LaCrGe3 (P63/mmc), spins ferromagnetic; PBEsol; density of states within about 0.2 eV of the Fermi level 0.393 states/eV per atom; spin polarisation near the Fermi level -45.06 %; largest spin moment on one atom 1.571 μB; vs expt.: LaCrGe3 (hexagonal perovskite, P63/mmc): ordered moment = 1.4 μB (for Cr, 5 K, neutron powder diffraction)
ordered Sn0.2Si0.8C (I-4, No. 82); r2SCAN; volume 11.3 Å³ per atom
Cu2TlSe2O10 (C2/m), -1.5% biaxial strain in the (001) plane; LDA (remark: doubtful); energy relative to the unstrained cell 0.931 meV/atom; mean in-plane stress, positive in tension -0.738 GPa
EuCo3Ga2 (P6/mmm, No. 191); PBE+U; largest spin moment on one atom 6.730 μB
VGa3 (Pm-3n, No. 223), at 20 GPa; rSCAN (remark: not the ground state); density of states within about 0.2 eV of the Fermi level 0.680 states/eV per atom; spin polarisation near the Fermi level 30.60 %; largest spin moment on one atom 2.113 μB
Pd2CuSn (P3m1), at 8 GPa; MACE-MPA-0 (machine-learned potential); volume 16.1 Å³ per atom
Ba2ZrTiO6 (Pmm2, No. 25), uniaxial strain ε = +0.75% along [001]; r2SCAN (remark: doubtful); hole mass (harmonic mean over directions) 1.349 m_e
Fe3Sn (Pm-3m, No. 221); PBE; density of states within about 0.2 eV of the Fermi level 0.791 states/eV per atom; mean Fermi velocity 2.979 10⁵ m/s; spin polarisation near the Fermi level -22.12 %; largest spin moment on one atom 2.382 μB; vs expt.: Fe3Sn (P63/mmc): ordered moment = 2.2 μB (for Fe, saturation magnetisation)
ordered W0.375Mo0.625 (C2, No. 5), biaxially strained by -2.4% in the (001) plane; r2SCAN; lattice constant a 5.340 Å; lattice constant b 17.44 Å; lattice constant c 2.797 Å; density 13.91 g/cm³; mean distance to the nearest neighbour 2.670 Å; shortest distance from W to its first shell of neighbours 2.669 Å
SnPbSi4Ge6 (C222, No. 21); PBE; formation energy 0.12 eV per atom
ordered HgS0.5Se0.5 (R3m, No. 160); MACE-MPA-0 (machine-learned potential); volume 29.1 Å³ per atom
CdPbSe2 (P4mm, No. 99); PBEsol; density of states within about 0.2 eV of the Fermi level 0.162 states/eV per atom; mean Fermi velocity 5.891 10⁵ m/s